Computed values

PBE run on B2 TiRh finished: mean atomic volume = 15.0 A^3/atom [measured: TiRh (P4/mmm): volume 14.60 Å³/atom (diffraction)]
PET-OMat-S (machine-learned potential) run on GeSi5 (Imm2) finished: mean atomic volume = 20.9 A^3/atom
r2SCAN+rVV10 run on CdCl2-type nickel dichloride (R-3m), (0001)-plane biaxial strain: -3% finished: mean atomic volume = 18.7 A^3/atom [measured: unstrained NiCl2 (R-3m): volume 20.31 Å³/atom (diffraction)]
LDA run on ZrSnSe4 (C2/m), uniaxial [001] strain of +2% finished: mean atomic volume = 24.4 A^3/atom